Calculated properties

SevenNet-l3i5+D3(BJ) (machine-learned potential) predicts that Zn4GeSiO8 (I-4) (remark: without LO-TO splitting) has a highest zone-center phonon of 867 cm-1. DFT-PBEsol predicts that Ag2Ge2O3 (R-3m) (at 4.5 GPa) has a change in volume of -4.538 %. DFT-PBEsol predicts that InPbSi (P6_3/mmc) has a density of states within about 0.2 eV of the Fermi level of 0.528 states/eV per atom. PW91 predicts that rhombohedral bismuth ferrite (R3c) (remark: not the ground state) has a magnetic moment of 0.73 μB/atom. In the lab, BiFeO3 (perovskite) shows a saturation moment per atom of 0.01 μB (in a saturating field, 5 K, weak ferromagnetism of canted antiferromagnet, epitaxial film, SQUID magnetometry). WC gives Li2AgF3 (P-3m1) a volume of 10.1 Å³/atom. PBE0 predicts that GaN4Sc2Y (Pmmm) (at the lattice parameters of Sc2InGaN4) has a calculated band gap of 2.24 eV. DFT-r2SCAN gives GePdRuSi (P2_1) a volume of 14.0 Å³/atom. DFT-r2SCAN predicts that anatase hafnium oxide has a calculated smallest direct gap of 5.245 eV. Measurements on HfO2 (monoclinic, P21/c) find a smallest direct gap of 5.61 eV (powder, 300 K, diffuse reflectance). DFT-PBEsol predicts that Ag3In3Sn2 (Pmm2) (pressure: 4 GPa) has a density of states within about 0.2 eV of the Fermi level of 0.361 states/eV per atom. MACE-MPA-0 (machine-learned potential) predicts that AlN2Y (P-6m2) has a volume of 14.3 Å³/atom. GFN1-xTB (tight binding) gives As5In6P (Cm) (biaxial ε∥ = -1.5%, (100) plane) a volume of 27.6 Å³/atom. LAK gives Hf2N5Ti2V (R-3m) (-4.5% [11-20] uniaxial strain) a density of states within about 0.2 eV of the Fermi level of 0.436 states/eV per atom, an energy relative to the unstrained cell of 29.84 meV/atom and a uniaxial stress, positive in tension of -21.17 GPa.